Formula; Space group; System; Method; Remark; Result; expt.
V4Tl3O8; Pmmn; -; PBE+U; -; energy of formation -1.99 eV per atom; -
PdNiGe2; Pmn21; uniaxial [010] strain of +1.2%; PET-OMat-S (machine-learned potential); -; volume 15.2 Å³ per atom; -
Fe2Co3PtNi6; Pm; +2% biaxial strain in the (010) plane; PBEsol; -; calculated band gap 0.00 eV; -
matlockite (PbFCl); P4/nmm; -; GLLB-SC; -; calculated band gap 5.87 eV; optical gap = 4.59 eV (single crystal, transmission edge)
Tl3Mg; P63/mmc; uniaxial strain ∥ [11-20]: +3%, transverse dimensions constant; r2SCAN; doubtful; density of states within about 0.2 eV of the Fermi level 0.424 states/eV per atom; -
AlBNP; P-6m2; (0001) biaxial strain, ε = -0.75%; PBE+D3(BJ); -; lowest optical phonon at the zone centre (negative if imaginary) 52.51 cm⁻¹; -
ordered Hf0.5Ti0.5S2; P-3m1; -; optB88-vdW; -; mean electron mass 0.78 electron masses; -
Ga3Al3NP5; Cm; -; MACE-MPA-0+D3(BJ) (machine-learned potential); without LO-TO splitting; top optical phonon 554 cm⁻¹; -
ordered K0.5Li0.5TaO3; R3; -; SevenNet-l3i5 (machine-learned potential); -; "elastic constant C44 9.92 GPa; Poisson's ratio (Hill average) 0.301; longitudinal speed of sound in a polycrystal 4.013 km/s; transverse speed of sound in a polycrystal 2.140 km/s; elastic Debye temperature 284.1 K"; -
BaSb2; P21/m; -; PBE+D3; doubtful: it includes the strain energy of another functional's geometry; energy of formation -0.76 eV per atom; -
ordered Sn0.25Ge0.25Si0.5O2; Pm; (010) biaxial strain, ε = +1%; rigid-ion Morse (force field); -; volume 9.6 Å³ per atom; -
CsCuMnF5; Imma; -; PBE+U; -; net moment 0.50 μB per atom; -
VTaC2; R-3m; -; PBEsol; -; "density of states within about 0.2 eV of the Fermi level 0.407 states/eV per atom; mean Fermi velocity 4.930 10⁵ m/s"; -
Ga2AlN3; P63mc; -; revPBE; doubtful: it includes the strain energy of another functional's geometry; energy relative to the P3m1 order with 33% unlike pairs -0.001 meV/atom; -
InGaPSb; P3m1; -1.2% biaxial strain in the (0001) plane; MACE-MPA-0+D3(BJ) (machine-learned potential); -; volume 26.8 Å³ per atom; -
AgGaSSe; -; sheet; PBEsol; -; density of states within about 0.2 eV of the Fermi level 0.678 states/eV per atom; -